First-principles data

When orthorhombic CdZnSSe (space group Pmm2) (+2.4% [010] uniaxial strain) is calculated with HSE06@PBE, the calculated VBM–CBM gap is 1.87 eV. In the lab, Cd0.5Zn0.5S0.5Se0.5 (wurtzite, P63mc) shows a band gap of 2.45 eV (film, 300 K, optical transmission). When hexagonal TiMoN2 (space group P-6m2) is calculated with PET-MAD-S 1.6 (machine-learned potential), the volume per atom is 9.9 Å^3/atom. When ScVAs2 (space group R-3m) (-1.6% biaxial strain in the (0001) plane) is calculated with GGA-PBEsol, the electronic density of states near the Fermi level (within about 0.2 eV) is 0.997 states/eV per atom, the average band velocity magnitude at E_F is 2.027 10⁵ m/s, the spin polarisation near the Fermi level is 67.39 %, the largest atomic spin magnetic moment is 1.445 μ_B, the energy relative to the unstrained structure is 4.687 meV per atom and the average in-plane stress (tensile positive) is -2.491 GPa. We ran optB88-vdW on InGaSe2 (space group P-3m1) (remark: doubtful: the result may have an error that comes from the set-up or the analysis; without LO-TO splitting) and found that its highest-frequency Γ mode without LO–TO splitting is 239 cm⁻¹. When cubic Tl3BiCl6 (space group Fm-3m) is calculated with HSE06@PBE, the calculated VBM–CBM gap is 2.15 eV. We ran GGA-PBE on Mn3AlC (space group Pm-3m) (spins alternating (111) planes) and found that its electronic density of states near the Fermi level (within about 0.4 eV) is 0.828 states/eV per atom, its largest atomic spin magnetic moment is 1.536 μ_B and its energy referenced to the solution from a ferromagnetic initial guess is 8.28 meV per Mn atom. Measurements on Mn3AlC (perovskite type, Pm-3m) find an ordered moment of 1.25 μB (for Mn). When tetragonal niobium phosphide (NbP) (space group I41md) (+2% isotropic strain within the (001) plane) is calculated with PET-MAD-S 1.6+D3(BJ) (machine-learned potential), the volume per atom is 16.0 Å^3/atom. We ran GGA-PBE on hexagonal CrMoN2 (space group P63/mmc) (+2.4% isotropic strain within the (0001) plane) and found that its calculated VBM–CBM gap is 0.00 eV.